crystal & symmetry & case & theory & remark & result & experimental value \\
\hline
ordered WS0.5Se1.5 & - & sheet & r²SCAN & doubtful & electron affinity 3.60 eV & - \\
orthorhombic Cu3NbS2Se2 & Cmm2 & - & LDA & doubtful & mean electron mass 1.09 m_e & - \\
Ge-I & - & - & PBEsol & - & volume 22.9 Å³/atom & volume = 22.63 Å³/atom (diffraction) \\
hexagonal CSTl2V & P-6m2 & spins alternating (10-11) planes & LDA & doubtful & net moment 0.00 μB/atom & - \\
monoclinic AlGa3In2N6 & Cm & +3% biaxial strain in the (001) plane & LDA & - & hole mass (harmonic mean over directions) 0.683 m_e & - \\
orthorhombic CaO4Zn3 & Amm2 & +2% biaxial strain in the (010) plane & r²SCAN & - & volume 13.9 Å³/atom & - \\
Y4Ga3AlN8 & P3m1 & - & PET-OMat-S (machine-learned potential) & - & shear modulus (Hill average) 43.73 GPa; Young's modulus (Hill average) 117.3 GPa; elastic constant C11 191.5 GPa; elastic constant C12 74.48 GPa; elastic constant C13 91.28 GPa; elastic constant C33 219.5 GPa & - \\
monoclinic Cu2MgO4Ti & C2/m & +2% biaxial strain in the (100) plane & PET-MAD-S 1.6 (machine-learned potential) & - & energy relative to the unstrained cell 6.252 meV/atom; mean in-plane stress, positive in tension 4.293 GPa & - \\